First-principles data

Calculations on the molybdenum rhenium sulfide MoReS4 [P-6m2] with mBEEF (remark: doubtful: the average over energy may be far from the value at the Fermi level itself, and can even change the other way) yield a near-Fermi-level density of states (DOS, window half-width ≈ 0.2 eV) of 0.491 states/eV per atom.
With hybrid DFT (HSE06), we obtain for the silver fluoride Ag2F3 [R-3c] (input structure in space group R-3c) (remark: doubtful: the run may have ended in a false, metastable or unconverged electronic or spin state) a calculated Eg of 0.00 eV.
Experiment gives LaAlO3 (R-3c) a volume of 10.85 Å³/atom (diffraction). With hybrid DFT (HSE06), we obtain for rhombohedral LAO a mean atomic volume of 10.8 A^3/atom.
With hybrid DFT (HSE06), we obtain for LiAgC2 [P-6m2] a mean atomic volume of 16.9 A^3/atom.
With DFT (r2SCAN), we obtain for Ta2NbRe4 [C2/m] an enthalpy of formation of -0.22 eV/atom.
Calculations on the calcium tin oxide Ca2Sn3O8 [C2/m] with DFT-PBEsol yield a Debye temperature from elastic wave velocities of 422.4 K.
Calculations on the magnesium zinc mercury telluride Mg2ZnHgTe4 [Pmm2] with revM11 yield a calculated Eg of 5.93 eV.
With DFT-PBEsol, we obtain for WRu5 intermetallic [P-62m] a near-Fermi-level density of states (DOS, window half-width ≈ 0.2 eV) of 0.755 states/eV per atom.
In the lab, unstrained InS (orthorhombic, Pnnm) shows an electron mass of 0.4 m_e. Calculations on InS (indium monosulfide) [Pnnm] (shear strain of +3% between the [010] and [001] directions) with DFT (r2SCAN) yield a me* of 0.37 mₑ.
With r2SCAN+D3(BJ), we obtain for WTiS2Se2 [P-6m2] (+2.4% biaxial strain in the (0001) plane, other dimensions held) (remark: doubtful: the average over energy may be far from the value at the Fermi level itself, and can even change the other way) a near-Fermi-level density of states (DOS, window half-width ≈ 0.2 eV) of 0.499 states/eV per atom.
With DD-r2SCANH, we obtain for the potassium niobium nitride KNbN2 [Fd-3m] a calculated direct gap Eg,dir of 2.782 eV.
Calculations on Mg6Cd2Zn4Te3Se9 [Pm] with PBE0 yield a calculated Eg of 2.20 eV.
With DFT (r2SCAN), we obtain for NiCuAl4 [P3m1] (-1% biaxial strain in the (10-10) plane) a calculated Eg of 0.00 eV.
With r2SCAN+D3(BJ), we obtain for V2Zr2Se7Te [Pm] a mean distance between the vanadium site and the 6 closest atoms of 2.582 Å.
With PET-OMAD-S (machine-learned potential), we obtain for ordered Sc0.25In0.75N [Pm-3m] a mean atomic volume of 12.3 A^3/atom.
Experiment gives unstrained UAu2 (P6/mmm) an ordered moment of 1 μB (for U, 2 K, magnetometry and neutron diffraction). Calculations on UAu2 intermetallic [Cmmm] (ε_biax = +2% in the (001) plane) with DFT (LDA) (remark: doubtful: the result may have an error that comes from the set-up or the analysis) yield a maximum local spin moment of 2.081 μB.